DFT-r2SCAN run on BiAgP2S6 (space group P21) finished: static dielectric constant = 23.9
DFT-r2SCAN run on rubidium calcium carbonate fluoride (space group P-6m2) finished: static dielectric constant = 7.1
r2SCAN+rVV10 run on PtSr4Se3 (space group Pm-3m) finished: static dielectric constant = 12.5
r2SCAN+rVV10 run on NaBBr4 (space group I-42m) finished: static dielectric constant = 7.2
DFT-r2SCAN run on K2SnF6 (space group P42/mnm) finished: static dielectric constant = 4.4
DFT-r2SCAN run on LiF (space group P42/mnm) finished: static dielectric constant = 4.0 [experimental value: LiF (Fm-3m): static permittivity = 8.9 (table mostly at 300 K)]
r2SCAN+rVV10 run on Y2AsO4N3 (space group P-1) finished: static dielectric constant = 10.2
r2SCAN+rVV10 run on TlPdCsP2 (space group Cmcm) finished: static dielectric constant = 24.6
r2SCAN+rVV10 run on Be2NaKF6 (space group P-1) finished: static dielectric constant = 4.0
DFT-r2SCAN run on AlCoO3 (space group R-3) finished: static dielectric constant = 10.4
r2SCAN+rVV10 run on Bi2CaNa4 (space group R-3m) finished: static dielectric constant = 18.0
DFT-r2SCAN run on farringtonite magnesium phosphate finished: static dielectric constant = 5.2 [experimental value: static permittivity = 5.9 (polycrystal, 96.51% dense, dielectric measurement at 1 MHz)]